{"compound": "A15 Cr3Ge", "system": "-4.5% biaxial strain parallel to (111), zero out-of-plane strain", "method": "SCAN", "DOS near E_F (about ±0.2 eV) [states/eV per atom]": 0.660}
{"compound": "SnMgSeTe", "space_group": "#186", "method": "r2SCAN+rVV10", "crystallographic density D_x [g/cm^3]": 4.650, "avg. NN distance r_NN [Å]": 2.743, "a [Å]": 4.220, "unit-cell parameter c [Å]": 16.19, "average of the 3 shortest interatomic distances from the Mg site [Å]": 2.541}
{"compound": "CoAgTe4", "space_group": "#10", "method": "SevenNet-l3i5 (machine-learned potential)", "remark": "without LO-TO splitting", "ω_max(Γ) [cm⁻¹]": 230}
{"compound": "Ag2ScAlO4", "space_group": "P-6m2", "system": "2 + 2 superlattice", "method": "DFT-PBEsol", "shear modulus (VRH average) [GPa]": 46.72, "E_VRH [GPa]": 126.9, "isotropic Poisson ratio (VRH)": 0.358}
{"compound": "CoMg", "space_group": "#221", "method": "MACE-MPA-0 (machine-learned potential)", "formation energy [eV per atom]": 0.22}
{"compound": "CsRb2As", "space_group": "#225", "method": "PBEsol+D3(BJ)", "harmonic mean of the directional hole effective masses [m0]": 0.703, "shear modulus (VRH average) [GPa]": 9.89, "E_VRH [GPa]": 25.03, "C11 [GPa]": 24.08, "C12 [GPa]": 14.63}
{"compound": "CuAu-ordered GaAlN2", "space_group": "P-4m2", "system": "+1.12% shear strain between [100] and [001]", "method": "DFT-r2SCAN", "E_strained − E_unstrained [meV/atom]": 0.759, "shear stress σ_s [GPa]": 1.969}
{"compound": "Au3Ag2In", "space_group": "#187", "method": "DFT-r2SCAN", "formation energy [eV per atom]": 0.02}
{"compound": "NbFeAs", "space_group": "F-43m", "method": "revTPSS", "conduction-band effective mass [m0]": 0.30}
{"compound": "TaNbCN", "space_group": "#187", "method": "DFT-PBEsol", "DOS near E_F (about ±0.2 eV) [states/eV per atom]": 0.495, "shear modulus (VRH average) [GPa]": 190.6, "E_VRH [GPa]": 477.2, "C11 [GPa]": 575.3, "C12 [GPa]": 201.1, "C13 [GPa]": 130.3}
{"compound": "Ta2Mn2Ir3Rh", "space_group": "#69", "method": "DFT-r2SCAN", "remark": "doubtful: it relaxed to a cell whose proportions differ from the given one's by over 8%", "cell volume per atom [A^3/atom]": 14.9}
{"compound": "Cs4TeSeS4", "space_group": "Cm", "method": "DFT-r2SCAN", "formation energy [eV per atom]": -1.02}
{"compound": "Li3AgSr4As4", "space_group": "#121", "method": "SOGGA", "formation energy [eV per atom]": -0.93}
{"compound": "SP2O6F2", "space_group": "#147", "method": "DD-r2SCANH", "calculated direct gap E_g,dir [eV]": 6.239}
{"compound": "MnB2", "space_group": "#65", "method": "DFT-r2SCAN", "remark": "not the ground state", "cell volume per atom [A^3/atom]": 7.9, "experiment": "MnB2 (P6/mmm): volume 7.93 Å³/atom (diffraction)"}
{"compound": "Ta4W2Ti3", "space_group": "#164", "method": "DFT-r2SCAN", "ρ_ph(300 K) in the ab plane [μΩ cm]": 45.63, "c-axis resistivity due to electron-phonon scattering at 300 K [μΩ cm]": 54.16, "electron-phonon coupling constant λ": 0.954, "average distance an electron travels between collisions at 300 K [nm]": 1.850}